Calculated properties

| Compound | Space group | System | observed | Theory | Remark | Result |
|---|---|---|---|---|---|---|
| InBi | P4/nmm | +0.8% biaxial strain parallel to (001) | - | rev-vdW-DF2 | without LO-TO splitting | highest zone-center phonon 110 cm⁻¹ |
| Ta₈Pd | I4/mmm | - | - | WC | - | density of states within about 0.2 eV of the Fermi level 0.750 states/eV per atom |
| Ba₂Au₃Ge | Pmm2 | - | - | r²SCAN | - | elastic Debye temperature 155.8 K |
| TiIrAgCu | F-43m | - | - | r²SCAN | - | density 11.72 g/cm³; mean distance to the nearest neighbour 2.665 Å; lattice constant a 6.155 Å; mean distance from the Ag site to its 8 nearest neighbours 2.665 Å |
| AlNbO₄ | P2/c | - | - | DFT-LDA | - | calculated smallest direct gap 3.556 eV |
| Mg2LaBiO6 | R-3 | - | - | SevenNet-l3i5 (machine-learned potential) | - | bulk modulus 116 GPa |
| Sc₂In₂N | R-3m | - | - | GGA-PBEsol | without LO-TO splitting | highest zone-center phonon 486 cm⁻¹ |
| Ni5Al4Si | P4/mmm | - | - | vdW-DF-cx | - | density of states within about 0.2 eV of the Fermi level 0.380 states/eV per atom |
| PbMg₃SeTe₃ | P3m1 | - | - | GGA-PBEsol | - | calculated smallest direct gap 1.752 eV |
| CaInCrF₆ | P312 | - | - | r²SCAN | - | elastic constant C33 27.92 GPa; elastic constant C44 9.62 GPa; largest spin moment on one atom 2.558 μB; Poisson's ratio (Hill average) 0.374; longitudinal speed of sound in a polycrystal 3.641 km/s; transverse speed of sound in a polycrystal 1.631 km/s |
| BaNiO3 | P63mc | +2% biaxial strain in the (0001) plane, other dimensions held | - | r²SCAN | doubtful | calculated smallest direct gap 1.782 eV |
| Na₂La₄Ta₂S₁₁O | P1 | pressurized to 3 GPa | - | r²SCAN | - | volume 21.6 Å³ per atom |
| SrLaNi4 | F-43m | - | - | PET-OMat-S (machine-learned potential) | - | shear modulus (Hill average) 27.56 GPa; Young's modulus (Hill average) 74.78 GPa; elastic constant C11 114.4 GPa; elastic constant C12 73.18 GPa; elastic constant C44 33.50 GPa; Poisson's ratio (Hill average) 0.357 |
| CuBiW2O8 | P1 | -1% biaxial strain in the (001) plane | unstrained CuBiW2O8 (P1): volume 13.12 Å³/atom (diffraction) | PET-MAD-S 1.6 (machine-learned potential) | - | volume 13.2 Å³ per atom |
| ZrHf2Se4Te2 | P3m1 | - | - | rVV10 | - | formation energy -1.12 eV per atom |
| Ba₃Mg₂Cu₂P₄ | P-3m1 | - | - | WC | without LO-TO splitting | highest zone-center phonon 335 cm⁻¹ |
| Sr₂ZnCdC₄N₈ | Amm2 | - | - | GGA-PBEsol | - | volume 15.0 Å³ per atom |
| MnHfO₃ | R-3 | - | - | GGA-PBEsol | - | volume 11.9 Å³ per atom |
| LaYAl2In2 | P-3m1 | - | - | GGA-PBEsol | - | resistivity times mean free path, ρλ (in the basal plane) 21.30 10⁻¹⁶ Ω m²; resistivity times mean free path, ρλ (along c) 12.59 10⁻¹⁶ Ω m²; Poisson's ratio (Hill average) 0.221; longitudinal speed of sound in a polycrystal 4.710 km/s; transverse speed of sound in a polycrystal 2.820 km/s; elastic Debye temperature 323.1 K |
| RbHgScF₆ | P312 | - | - | SOGGA11-X | - | calculated band gap 7.72 eV |
| BaSO4 | I41/amd | - | BaSO4 (Pnma): volume 14.45 Å³/atom (diffraction) | DFT-LDA | - | volume 15.4 Å³ per atom |
| YC₃O₆H₃ | R3m | - | - | r²SCAN | - | lattice constant a 10.36 Å; lattice constant c 3.963 Å; density 3.029 g/cm³; mean distance to the nearest neighbour 1.268 Å |
| BaMgAl₃ | I-4m2 | ε_[100] = +1%, uniaxial | - | MS-PBEl | - | calculated band gap 0.00 eV |
| ScIr₂In | P4/mmm | - | - | r²SCAN | - | density of states within about 0.2 eV of the Fermi level 0.187 states/eV per atom; mean Fermi velocity 5.760 10⁵ m/s; Drude plasma energy (mean over directions) 3.319 eV; Drude plasma energy (in the basal plane) 3.001 eV; Drude plasma energy (along c) 3.877 eV; resistivity times mean free path, ρλ (mean over directions) 28.54 10⁻¹⁶ Ω m² |